Q: What does SevenNet-l3i5 (machine-learned potential) give for W6AlSi (Pm-3)?
A: The atomic volume is 16 Å³/atom.

Q: What does rev-vdW-DF2 give for MoVSn2Se8 (P2/m)?
A: The atomic volume is 23 Å³/atom.

Q: What does PW91 give for GeO2 (C2/c)?
A: The atomic volume is 17 Å³/atom.
When GeO2 (P42/mnm) is measured, the volume is 9.26 Å³/atom (diffraction).

Task: estimate the DFT-r2SCAN result for MnCo (P-6m2) (+3% uniaxial strain along [0001]).
Answer: atomic volume 10 Å³/atom

Q: What does DFT-r2SCAN give for In3Al2N4Sb (Cm)?
A: The atomic volume is 16 Å³/atom.

Task: estimate the non-SCC DFTB (tight binding) result for SiO2 (P2_13).
Answer: atomic volume 14 Å³/atom
Experimentally, SiO2 (P213) has a volume of 15.29 Å³/atom (diffraction).

Q: What does PET-OMat-S (machine-learned potential) give for ordered Si0.5Ge0.5 (I-4m2)?
A: The atomic volume is 22 Å³/atom.

Task: estimate the EAM (force field) result for D03 TaW3.
Answer: atomic volume 16 Å³/atom

Task: estimate the DFT-PBEsol result for Ru (Fm-3m).
Answer: atomic volume 13 Å³/atom
In experiments on Ru (P63/mmc), the volume is 13.55 Å³/atom (diffraction).

Task: estimate the MACE-MPA-0 (machine-learned potential) result for CsCl-type RhFe.
Answer: atomic volume 14 Å³/atom
When it is measured, the volume is 13.41 Å³/atom (diffraction).

Task: estimate the DFT-PBEsol result for CdZnSn2O6 (R3) ((10-10)-plane biaxial strain: +1%).
Answer: atomic volume 12 Å³/atom

Task: estimate the SevenNet-0 (machine-learned potential) result for Pd4Se (P-42_1c) (+0.5% uniaxial strain parallel to [001]).
Answer: atomic volume 16 Å³/atom

Task: estimate the DFT-PBEsol result for Ba2CuTeO6 (I4/mmm) ((110)-plane biaxial strain: +3%).
Answer: atomic volume 14 Å³/atom
As measured, unstrained Ba2CuTeO6 (I4/m) has a volume of 13.50 Å³/atom (diffraction).

Q: What does PET-OMat-S (machine-learned potential) give for LuBa2Cu3O6 (P4/mmm) (-1% biaxial strain in the (110) plane)?
A: The atomic volume is 15 Å³/atom.
When unstrained LuBa2Cu3O6 (P4/mmm) is measured, the volume is 14.55 Å³/atom (diffraction).

Q: What does DFT-PBEsol give for Hf2GeTiO8 (C222)?
A: The atomic volume is 12 Å³/atom.

Q: What does MACE-MPA-0 (machine-learned potential) give for K3NaCrCl6 (R-3m)?
A: The atomic volume is 30 Å³/atom.